According to r²SCAN+D4, rock-salt SrO [Fm-3m] has a bulk modulus of 95 GPa. In experiments on it, the bulk modulus is 89.26 GPa (rock salt, single crystal, 298 K, isothermal, ultrasonic pulse).
At the BEEF-vdW level, calciotantite (Ta4CaO11) shows a lattice constant a of 6.292 Å and a lattice constant c of 12.364 Å. Measurements on it find a = 6.23, c = 12.22 Å (calciotantite).
According to r²SCAN0, Ba2YbTaO6 [Fm-3m] has a spin moment of Yb of 0.99 μB.
At the revPBE+D3 level, defect chalcopyrite Ga2ZnSe4 [No. 82] shows a formation energy of -0.61 eV/atom.
According to r²SCAN+D3, rock-salt BaO [Fm-3m] (remark: of the electrons alone, at long wavelengths) has a refractive index of 1.97 and a birefringence of 0.000. Experiment gives it a refractive index of 1.98 (at 589 nm, made by fusion).
At the PET-OMat (a learned potential that was trained on PBE), at its own relaxed structure and not DFT's level, SmS [No. 225] shows a formation energy of -2.02 eV/atom. In the lab, it shows a formation enthalpy of -431 kJ/mol (cubic, 298 K).
According to PBEsol, Reuss's bound at 300 K, on the crystal relaxed again in that, pseudobrookite-type Ti2MgO5 has a bulk modulus of 163 GPa. Measurements on Ti2MgO5 (Cmcm) find a bulk modulus of 158 GPa (karrooite, pseudobrookite type, disordered cations, isothermal, K' fixed at 4, high-pressure X-ray diffraction).
According to rVV10, CuSCN [No. 61] has a volume of 16.6 Å³/atom. Experiment gives it a volume of 16.53 Å³/atom (diffraction).
According to HSE06+D3, Cd2SiO4 [No. 70] has a volume of 12.3 Å³/atom.
At the r²SCANh level, perovskite CuKF3 [No. 140] shows a formation energy of -2.46 eV/atom.
At the BLYP level, Mg48Si34O147H62 [No. 6] shows an isotropic shear modulus of 35.6 GPa, an isotropic Young's modulus of 87.9 GPa, an isotropic Poisson's ratio of 0.233, an elastic constant C11 of 55.0 GPa, an elastic constant C12 of 9.0 GPa and an elastic constant C13 of 11.4 GPa.
At the AM05 level, CdCeCsSe3 [No. 63] shows a spin moment of Ce of 0.96 μB.